{"formula": "trirutile-type MgBi2O6", "measured": "band gap 1.8 eV (powder, optical band gap)", "xc": "HSE06", "theoretical maximum gap around the Fermi energy [eV]": 1.707, "theoretical E_gap (HOMO-LUMO) [eV]": 1.210}
{"formula": "Y2IrNi", "sg": "No. 225", "case": "neutral Y vacancy (V_Y), relative to the pure elements, supercell of 32 atoms", "xc": "HSE06", "remark": "doubtful: it includes the strain energy of another functional's geometry", "formation energy E_f [eV]": 3.3}
{"formula": "TaMnGe(10-10) surface", "sg": "No. 189", "case": "d_slab = 16.7 Å", "xc": "r2SCAN", "magnetic moment [Bohr magnetons per atom]": 1.0}
{"formula": "Sc4As3Te", "sg": "Cmmm", "case": "Lu substituting for Sc (next to 5 As and 1 Te), 1 in 16", "xc": "SCAN+rVV10", "remark": "doubtful: it includes the strain energy of another functional's geometry", "substitution energy E_sub [eV]": -0.1}